Calculated properties

formula	space group	system	theory	remark	result	measured
Zr2FePtBi2	I-42d	-	r²SCAN	-	position of the strongest infrared absorption band 233 1/cm; intensity of the strongest infrared line 1527 km/mol; sum of infrared (IR) band intensities 3339 km/mol; largest ωLO among the polar modes 268 1/cm	-
molybdenum trioxide (MoO3)	No. 62	electrons	r2SCAN + SOC	-	maximum power factor divided by relaxation time at room temperature 26 ×10¹⁰ W/(m K² s); maximum power factor divided by relaxation time at 600 K 53 ×10¹⁰ W/(m K² s); maximum power factor divided by relaxation time at 900 K 78 ×10¹⁰ W/(m K² s)	-
Cs2RbMn2F7	No. 139	T/K = 300	r2SCAN+U	-	lattice thermal conductivity (kL) 1.6 W m-1 K-1; isotopically pure κph 1.6 W m-1 K-1; lattice thermal conductivity including grain-boundary scattering (100 nm grains) 1.3 W m-1 K-1; lattice thermal diffusivity αL 0.74 mm²/s; isochoric volumetric heat capacity 2.15 MJ/(m³ K); anharmonic phonon linewidth as a percentage of phonon frequency (weighted by heat capacity) 5.7	-
Hg4ZnTe5	R3m	-	r2SCAN+rVV10	may be too low, without LO-TO splitting	upper limit of the phonon spectrum 183 1/cm	-
AgCuZnSiTe4	No. 82	holes	r2SCAN + SOC	The undoped crystal's own electrons and holes change the coefficient by 10 μV/K or more up to 10¹⁹ per cm³ at 600 K and up to 10¹⁹ at 900 K, and the second set's often at heavier doping and lower temperature too. Those values, of which some even have their sign reversed, hang on the gap, and on giving electrons and holes the same relaxation time. r2SCAN usually makes a gap too narrow. HSE06 gives these bands a gap of 0.79 eV	Seebeck coefficient (1e+18 cm⁻³ doping, 300 K) 356 μV/K; Seebeck coefficient (1e+19 cm⁻³ doping, 300 K) 199 μV/K; Seebeck coefficient (1e+20 cm⁻³ doping, 300 K) 102 μV/K; Seebeck coefficient (1e+21 cm⁻³ doping, 300 K) 39 μV/K	-
SnSe5	No. 12	-	r2SCAN + SOC	The undoped crystal's own electrons and holes change the coefficient by 10 μV/K or more up to 10¹⁸ per cm³ at 600 K and up to 10¹⁹ at 900 K, and the second set's often at heavier doping and lower temperature too. Those values, of which some even have their sign reversed, hang on the gap, and on giving electrons and holes the same relaxation time. r2SCAN usually makes a gap too narrow. HSE06 gives these bands a gap of 0.76 eV	Seebeck coefficient S (undoped, DOS scattering, 300 K) -740 μV/K; Seebeck coefficient S (undoped, DOS scattering, 600 K) -415 μV/K; Seebeck coefficient S (undoped, DOS scattering, 900 K) -298 μV/K	-
ordered Cd0.25Zn0.75Se	No. 38	-	r²SCAN	-	binding energy Eb of the Frohlich hole polaron 24 meV; Fröhlich binding energy for electrons 11 meV	-
V2C	Pbcn	-	r²SCAN	-	plasma frequency ωp 2.5 eV; Fermi velocity vF (rms) 0.24 ×10⁶ m/s; ω_log 29 meV; α²F(ω)/ω-weighted RMS phonon energy 39 meV; λ⟨ω²⟩ 460 meV²; phonon energy ħω where cumulative λ(ω) reaches λ/2 28 meV	-
ZnBeS2	No. 122	electrons	HSE06 + SOC	-	(S²σ/τ)_max at room temperature subject to abs(S) ≥ 100 μV/K 2.8 ×10¹⁰ W/(m K² s); (S²σ/τ)_max at T = 600 K subject to abs(S) ≥ 100 μV/K 21 ×10¹⁰ W/(m K² s)	-
LaBi5O9	No. 8	holes	HSE06 + SOC	-	Seebeck coefficient (1e+18 cm⁻³ doping, 600 K) 721 μV/K; Seebeck coefficient (1e+19 cm⁻³ doping, 600 K) 522 μV/K; Seebeck coefficient (1e+20 cm⁻³ doping, 600 K) 322 μV/K; Seebeck coefficient (1e+21 cm⁻³ doping, 600 K) 108 μV/K	-
LaAuSn	No. 216	-	r²SCAN	-	largest ωLO among the polar modes 137 1/cm	-
TaO(PO4)	P4/n	-	r²SCAN	-	mean atomic volume 12 Å3/atom	TaO(PO4) (P21/c): volume 14.08 Å³/atom (diffraction)
Sc4Zr3O12	P-1	-	r²SCAN	-	single-axis rms displacement u_rms (Sc, 0 K) 0.042 angstrom; single-axis rms displacement u_rms (Zr, 0 K) 0.033 angstrom; single-axis rms displacement u_rms (O, 0 K) 0.055 angstrom	-
In2Sn2O7	No. 227	holes	r2SCAN + SOC	The undoped crystal's own electrons and holes change the coefficient by 10 μV/K or more up to 10¹⁸ per cm³ at 900 K, and the second set's often at heavier doping and lower temperature too. Those values hang on the gap, and on giving electrons and holes the same relaxation time. r2SCAN usually makes a gap too narrow. HSE06 gives these bands a gap of 1.96 eV	maximum power factor divided by relaxation time at room temperature 20 ×10¹⁰ W/(m K² s); maximum power factor divided by relaxation time at 600 K 46 ×10¹⁰ W/(m K² s); maximum power factor divided by relaxation time at 900 K 61 ×10¹⁰ W/(m K² s)	-
La6IrO12	No. 148	T/K = 300	r²SCAN	-	cubic force at classical thermal amplitudes (% of harmonic) 15; percentage contribution of four-phonon processes to the scattering of heat-carrying phonons 5; tunnelling contribution as a percentage of thermal conductivity 9	-
beta-NaFeO2-type zinc germanium nitride	-	holes	r2SCAN + SOC	-	Seebeck coefficient (1e+18 cm⁻³ doping, 900 K) 770 μV/K; Seebeck coefficient (1e+19 cm⁻³ doping, 900 K) 571 μV/K; Seebeck coefficient (1e+20 cm⁻³ doping, 900 K) 375 μV/K; Seebeck coefficient (1e+21 cm⁻³ doping, 900 K) 191 μV/K	-